Computed values

In2Al2GaN5 [C2] by HSE06@PBE → calculated bandgap 2.61 eV
TaWSe4 [C2/m], biaxial ε∥ = -1.5%, (100) plane by PBE+D3(BJ) (remark: doubtful) → electronic density of states near the Fermi level (within about 0.4 eV) 0.458 states/eV per atom
NbMo3C2N2 [P3m1] by PBE → calculated bandgap 0.00 eV
CrMn2ScN [P4/mmm] by PBE → magnetic moment 0.69 μB/atom
WZ aluminum arsenide by r2SCAN (remark: without LO-TO splitting) → highest Γ-point phonon frequency 368 cm⁻¹ [experiment: AlAs (zinc blende, F-43m): highest zone-centre phonon = 363 cm⁻¹ (Raman)]
ZnVO3 [Cmcm] by r2SCAN → density 3.901 g cm⁻³, nearest-neighbor distance averaged over all atoms 1.822 Å, cell length a 5.271 Å, cell parameter along the b axis 10.17 Å, unit-cell edge length c 5.219 Å, average nearest-neighbor distance at the 5-coordinate Zn site 2.035 Å
cubic barium titanate, biaxial ε∥ = -1.2%, (001) plane by r2SCAN (remark: doubtful) → hole effective mass (harmonic mean over directions) 1.198 m0
SnSi2Ge3 [P3m1] by PBE → average volume per atom 24.5 Å3/atom